Computed values

Q: What does DFT-PBEsol give for tetragonal Mn2FePtPd2 (space group P4mm) (-1.5% uniaxial strain along [110]) (remark: not the ground state)?
A: The magnetic moment is 2.0 μB per atom.

Task: estimate the MACE-MPA-0 (machine-learned potential) result for trigonal PdCo3Ni4Ge4 (space group P3m1).
Answer: formation enthalpy -0.2 eV atom⁻¹

Q: What does DFT-PBEsol give for cubic potassium tantalate (space group Pm-3m) (started as Pm-3m)?
A: The calculated lowest direct band-gap energy E_dir is 2.705 eV.
Experiment gives it a smallest direct gap of 4.15 eV (295 K, spectroscopic ellipsometry).

Task: estimate the DFT (r2SCAN) result for monoclinic HfZrCo2B6 (space group C2/m).
Answer: formation enthalpy -0.7 eV atom⁻¹

Q: What does r2SCAN+D3(BJ) give for monoclinic C14H18Au2Cl4N2 (space group C2/m) (-0.75% biaxial strain in the (001) plane)?
A: The calculated energy band gap is 1.5 eV.

Task: estimate the HISS result for tetragonal Cu5Zn4Ga (space group P4/mmm).
Answer: calculated energy band gap 0.0 eV

Task: estimate the DFT-PBEsol result for trigonal CsPtO6I (space group P312).
Answer: lowest zone-center optical phonon frequency (negative if imaginary) 51.11 1/cm, average high-frequency dielectric constant 4.166 and zero-frequency electronic refractive index (directional average) 2.041

Task: estimate the SevenNet-l3i5 (machine-learned potential) result for RhAgCu5Al (space group Pmm2).
Answer: lowest zone-center optical phonon frequency (negative if imaginary) 91.59 1/cm

Task: estimate the rev-vdW-DF2 result for Bi5SbS4Te5 (space group P3m1) (-1% biaxial strain in the (0001) plane).
Answer: calculated energy band gap 0.2 eV

Task: estimate the hybrid DFT (HSE06) result for hexagonal ZnWN2 (space group P6_3mc) (at 20 GPa).
Answer: calculated lowest direct band-gap energy E_dir 2.212 eV

Task: estimate the rev-vdW-DF2 result for monoclinic TaMo3SSe7 (space group Pm).
Answer: average volume per atom 20 Å^3/atom

Q: What does TASK give for double perovskite Cs2NaYbCl6?
A: The electron effective mass m* is 1.54 m_0.

Task: estimate the PBEsol+SOC result for trigonal Sn5Ge10Pb (space group P3m1).
Answer: near-Fermi-level density of states (DOS, window half-width ≈ 0.4 eV) 0.144 states/eV per atom

Task: estimate the DFT (r2SCAN) result for rhombohedral Ti3Te4 (space group R-3) (-1% biaxial strain in the (0001) plane).
Answer: energy relative to the unstrained structure 0.708 meV per atom and mean in-plane stress σ∥ (positive = tensile) -0.394 GPa

Task: estimate the DFT-PBEsol result for tetragonal BaRu2AsP (space group I4mm).
Answer: bulk modulus B 92 GPa

Task: estimate the DFT (r2SCAN) result for cubic Cu7Al (space group Fm-3m).
Answer: near-Fermi-level density of states (DOS, window half-width ≈ 0.2 eV) 0.237 states/eV per atom

Q: What does DFT (r2SCAN) give for TlRbLi2Te2 (space group P4mm)?
A: The formation enthalpy is -1.0 eV atom⁻¹.

Task: estimate the DFT (r2SCAN) result for tetragonal Be8CoIrAl2 (space group P-4m2) (at 1.5 GPa).
Answer: directionally averaged hole effective mass (harmonic mean) 0.300 m_0 and median optical transition energy 3.013 eV

Q: What does optB88-vdW give for tetragonal copper(I) azide (space group I4_1/amd) (at 8 GPa)?
A: The calculated energy band gap is 0.9 eV.
Experiment gives CuN3 (I41/a) at ambient pressure a band gap of 4.17 eV.

Task: estimate the DFT-PBEsol result for trigonal Ni3AgCu2 (space group P3m1).
Answer: formation enthalpy 0.1 eV atom⁻¹

Q: What does hybrid DFT (HSE06) give for cubic Au2CuIn (space group Fm-3m)?
A: The near-Fermi-level density of states (DOS, window half-width ≈ 0.2 eV) is 0.221 states/eV per atom and the Fermi velocity averaged over the Fermi surface is 15.88 10⁵ m/s.

Task: estimate the hybrid DFT (HSE06) result for tetragonal LiAgSnN2 (space group P-4m2).
Answer: calculated energy band gap 0.3 eV

Task: estimate the DFT (r2SCAN) result for monoclinic Cu2HgSiS3Se (space group Cm).
Answer: average volume per atom 20 Å^3/atom

Q: What does DFT-PBEsol give for trigonal RbFeO6I (space group P312) (at 5 GPa)?
A: The index of refraction at 589 nm is 2.984.

Q: What does DFT (r2SCAN) give for trigonal Mg3Cd3S4Se2 (space group P3m1)?
A: The bulk modulus B is 57 GPa.

Q: What does r2SCAN+D3(BJ) give for monoclinic C18H10Cl2N2O4 (space group P2_1/c) (at 2 GPa) (remark: doubtful: a label or description may not fit the structure that was computed)?
A: The shortest H–neighbor distance in the first coordination shell is 1.076 Å and the maximum distance from H to its first-shell neighbors is 1.089 Å.

Q: What does MS0 give for monoclinic silver dichromate (space group C2/m)?
A: The directionally averaged hole effective mass (harmonic mean) is 1.375 m_0.

Q: What does PET-OMat-S (machine-learned potential) give for rhombohedral MgCd4SSe4 (space group R3m)?
A: The lowest zone-center optical phonon frequency (negative if imaginary) is 24.90 1/cm.

Task: estimate the PET-OMAD-S (machine-learned potential) result for trigonal Y2Pt3PdZn2 (space group P3m1).
Answer: second-order elastic constant C44 39.91 GPa, polycrystalline Poisson's ratio ν (Hill average) 0.346, polycrystalline P-wave velocity 3.982 km s⁻¹, polycrystalline transverse sound velocity 1.934 km s⁻¹ and θD from elastic constants 246.2 K

Task: estimate the DFT (r2SCAN) result for orthorhombic AgMnTiS4 (space group Imma).
Answer: formation enthalpy -1.0 eV atom⁻¹

Q: What does PET-OMat-S (machine-learned potential) give for CoAu7 (space group I4/mmm) (remark: not the ground state)?
A: The second-order elastic constant C44 is 24.94 GPa, the polycrystalline Poisson's ratio ν (Hill average) is 0.442, the polycrystalline P-wave velocity is 2.997 km s⁻¹, the polycrystalline transverse sound velocity is 0.967 km s⁻¹ and the θD from elastic constants is 126.8 K.

Q: What does DFT (r2SCAN) give for monoclinic NbAl6 (space group C2/m) (+1.6% uniaxial strain along [001], other dimensions held)?
A: The near-Fermi-level density of states (DOS, window half-width ≈ 0.2 eV) is 0.453 states/eV per atom, the energy relative to the unstrained structure is 2.654 meV per atom and the axial stress under uniaxial loading (tensile positive) is 3.279 GPa.